Calculated properties

## rutile GeO2 (space group P42/mnm)
GGA-PBEsol results
remark: doubtful: it includes the strain energy of another functional's geometry
ΔEf: -1.76 eV per atom
observed: formation enthalpy -580.1 kJ/mol (298.15 K)

## PbTiSe3 (lead titanium selenide) (space group R3m, No. 160)
rev-vdW-DF2 results
electronic DOS in a window of about ±0.2 eV centered on the Fermi energy: 0.418 states/eV per atom

## VTiCN (space group P4/mmm, No. 123), ε_[001] = +1%, uniaxial
GFN1-xTB (tight binding) results
strain energy per atom: 1.094 meV/atom
longitudinal stress in uniaxial tension (+) or compression (−): 3.398 GPa

## Al2Ga2N3As (space group P3m1, No. 156)
PBE+D3(BJ) results
remark: doubtful: the average over energy may be far from the value at the Fermi level itself, and can even change the other way
electronic DOS in a window of about ±0.2 eV centered on the Fermi energy: 0.112 states/eV per atom

## InScBN3 (space group P-3m1, No. 164)
HSE results
computed band-gap energy: 1.83 eV

## W4S7Se (space group P3m1, No. 156), (0001)-plane biaxial strain: +1%
DFT-LDA results
remark: doubtful
electron band mass: 0.44 mₑ

## Li2TaNbS6 (lithium tantalum niobium sulfide) (space group R3, No. 146), +2% biaxial strain parallel to (0001), zero out-of-plane strain
GGA-PBE results
remark: doubtful
εs: 63.8

## YGa2AlN4 (yttrium gallium aluminum nitride) (space group P2/m, No. 10)
PET-OMAD-S (machine-learned potential) results
remark: without LO-TO splitting
highest Γ-point phonon frequency: 684 cm^-1

## Ge2Sb2S5 (space group Cm, No. 8)
r²SCAN results
cell length a: 12.28 Å
unit-cell parameter b: 5.477 Å
unit cell dimension c: 8.611 Å
calculated density: 4.223 g/cc
average nearest-neighbor distance: 2.484 Å
β angle of the conventional unit cell: 131.8 °

## WGe2SiO8 (space group Immm, No. 71), (001)-plane biaxial strain: +1.2%
PET-MAD-S 1.6 (machine-learned potential) results
cell volume per atom: 9.7 Å^3/atom

## Ti3TaSi3Ge (space group Pm, No. 6), strained +3.6% in shear between [100] and [010]
MS2 results
computed band-gap energy: 0.00 eV

## Bi4SSeTe4 (space group C2/m, No. 12)
DFT-LDA results
cell volume per atom: 31.0 Å^3/atom

## Pb3ZrTi2O9 (lead zirconium titanium oxide) (space group P4mm, No. 99), (100)-plane biaxial strain: +1.2%
GGA-PBE results
remark: doubtful
directionally averaged hole effective mass (harmonic mean): 0.665 mₑ

## Re3Pd5 (space group Pmm2)
MACE-MPA-0 (machine-learned potential) results
bulk elastic modulus: 223 GPa

## Fe (space group I4/mmm)
PET-OMat-S (machine-learned potential) results
remark: doubtful
cell volume per atom: 10.3 Å^3/atom
observed: Fe (Im-3m): volume 11.73 Å³/atom (diffraction)

## Cu3ZnS4 (copper zinc sulfide) (space group P3m1, No. 156)
MACE-MPA-0 (machine-learned potential) results
cell volume per atom: 18.6 Å^3/atom

## AuCuSn2 intermetallic (space group P-3m1, No. 164)
GGA-PBEsol results
electronic DOS in a window of about ±0.2 eV centered on the Fermi energy: 0.321 states/eV per atom
Fermi velocity averaged over the Fermi surface: 11.34 10⁵ m/s

## CuNiGe2O6 (space group C2/c)
PBE+U results
cell volume per atom: 12.3 Å^3/atom

## Mg2ScSe3F (space group P-6m2, No. 187), +3% biaxial strain parallel to (0001), zero out-of-plane strain
CHGNet 0.3.0 (machine-learned potential) results
strain energy per atom: 17.30 meV/atom
⟨σ∥⟩ (tension positive): 4.377 GPa

## fluorite-type lutetium dihydride (space group Fm-3m, No. 225)
GGA-PBEsol results
electronic DOS in a window of about ±0.2 eV centered on the Fermi energy: 0.191 states/eV per atom
Fermi velocity averaged over the Fermi surface: 7.243 10⁵ m/s

## Sn3Ge7 (tin germanide) (space group R3m, No. 160), +2.25% biaxial strain parallel to (0001), zero out-of-plane strain
r²SCAN+rVV10 results
electronic DOS in a window of about ±0.2 eV centered on the Fermi energy: 0.101 states/eV per atom

## Heusler SnFeRu2, (001)-plane biaxial strain: -2.4%
SevenNet-l3i5 (machine-learned potential) results
strain energy per atom: 6.213 meV/atom
⟨σ∥⟩ (tension positive): -2.721 GPa

## Fe2PtNi intermetallic (space group R3m, No. 160)
MACE-MPA-0 (machine-learned potential) results
second-order elastic constant C44: 43.50 GPa
Hill-averaged Poisson ratio: 0.370
polycrystalline longitudinal sound velocity: 4.505 km s⁻¹
transverse elastic wave velocity in the polycrystal: 2.047 km s⁻¹
Debye temperature from elastic constants: 292.0 K

## Ge2ZrSnO6 (space group R3m, No. 160), (10-10)-plane biaxial strain: +1%
GGA-PBEsol results
unit cell dimension c: 14.75 Å
calculated density: 5.345 g/cc
average nearest-neighbor distance: 2.003 Å
shortest O nearest-neighbour distance: 1.996 Å
distance from oxygen to the furthest atom in its first coordination sphere: 2.204 Å
ε⊥ (normal to the (10-10) plane): -0.879 %